Simulation summary

1. Na2Pt (P6_3/mmc, hexagonal), (10-10)-plane biaxial strain: +1%: PBE lattice constant c 6.196 Å, density 6.104 g/cm³, mean distance to the nearest neighbour 2.931 Å, shortest distance from Pt to its first shell of neighbours 2.847 Å, longest distance from Pt to its first shell of neighbours 3.272 Å, strain normal to the (10-10) plane -0.817 %
2. SiO2 (C2, monoclinic), (001)-plane biaxial strain: +2%: PBE+D3(BJ) calculated smallest direct gap 5.489 eV [expt.: unstrained SiO2 (P42/mnm): optical gap 8.75 eV (single crystal, 290 K, optical absorption threshold)]
3. ScGeSbTe4 (R3m), -2% biaxial strain in the (0001) plane: rVV10 volume 31 Å³/atom
4. HfZrC2 (P4/mmm): PBE calculated band gap 0.0 eV
5. Sc2PCl3 (P4/mmm), -1.5% uniaxial strain along [110]: PET-MAD-S 1.6 (machine-learned potential) energy relative to the unstrained cell 1.818 meV/atom, uniaxial stress, positive in tension -1.710 GPa
6. TiSnS2Se2, nanosheet: HSE06 (remark: doubtful: this k-mesh is coarse for a metal) work function 6.0 eV
7. Ga5PSb4 (P4/mmm), at 6 GPa: PBE (remark: doubtful) density of states within about 0.2 eV of the Fermi level 0.428 states/eV per atom
8. Ge2C3 (R3m, rhombohedral), (0001)-plane biaxial strain: -3%: rVV10 energy relative to the unstrained cell 24.49 meV/atom, mean in-plane stress, positive in tension -12.38 GPa
9. EuNi2As2 (I4/mmm, tetragonal), (001)-plane biaxial strain: -0.8%: SevenNet-l3i5 (machine-learned potential) energy relative to the unstrained cell 0.636 meV/atom, mean in-plane stress, positive in tension -0.725 GPa
10. half-Heusler ZrCoBi, under uniaxial strain of +1.5% in the [110] direction: PBEsol volume 19 Å³/atom
11. Ga2AlPAs2 (I-4m2), +0.75% uniaxial strain along [100]: GFN1-xTB (tight binding) volume 23 Å³/atom
12. BaSnZr2O6 (Pmm2, orthorhombic): SevenNet-l3i5 (machine-learned potential) shear modulus (Hill average) 51.50 GPa, Young's modulus (Hill average) 133.9 GPa, Poisson's ratio (Hill average) 0.300, longitudinal speed of sound in a polycrystal 5.589 km/s, transverse speed of sound in a polycrystal 2.985 km/s, elastic Debye temperature 399.4 K
13. Pb2Mg3S4Se (Imm2): PBEsol hole mass (harmonic mean over directions) 1.279 m_e
14. KCs3BrICl2 (P4/mmm, tetragonal): HSE06@PBE calculated band gap 5.1 eV
15. CrMoN2 (Pmm2, orthorhombic): SevenNet-0 (machine-learned potential) volume 9 Å³/atom
16. CdCl2 (P4_2/mnm, tetragonal): AM05 (remark: doubtful: it includes the strain energy of another functional's geometry) energy relative to the Pnnm structure 0.32 meV/atom